DFT results

With GGA-PBE, we obtain for HfZrO4 (space group P-4m2, no. 115) a ΔE_f of -3.49 eV per atom. Calculations on TaIr2WO8 (space group Cmm2) with GGA-PBEsol yield a mean atomic volume of 11.2 Å3/atom. Calculations on Co3NiSi8 (space group R-3m, no. 166) with LAK (remark: doubtful: it includes the strain energy of another functional's geometry) yield a ΔE_f of -0.20 eV per atom. Calculations on Zr2GeSiO8 (space group I-4, no. 82) with PET-OMAD-S (machine-learned potential) yield a mean atomic volume of 10.1 Å3/atom. Calculations on W2Sn2SSe7 (space group P3m1, no. 156) with PBE+D3(BJ) yield a ΔE_f of -0.26 eV per atom. Calculations on CoB (space group Pnma, no. 62) with r²SCAN yield a lattice constant a of 5.116 Å, a lattice parameter b of 3.044 Å, a c lattice constant of 3.886 Å, a crystallographic density D_x of 7.654 g/cm³ and a mean nearest-neighbor separation of 1.951 Å. As measured, it has a = 5.247, b = 3.045, c = 3.954 Å (Guinier powder XRD, on the paper's own axes) and a density of 7.25 g/cm³ (291 K). Calculations on InNbO2S2 (space group P2_1, no. 4) with GGA-PBE yield a conduction-band effective mass of 0.86 m₀. Calculations on NaLaTiO4 (space group I4mm, no. 107) with GGA-PBEsol yield a mean atomic volume of 12.7 Å3/atom.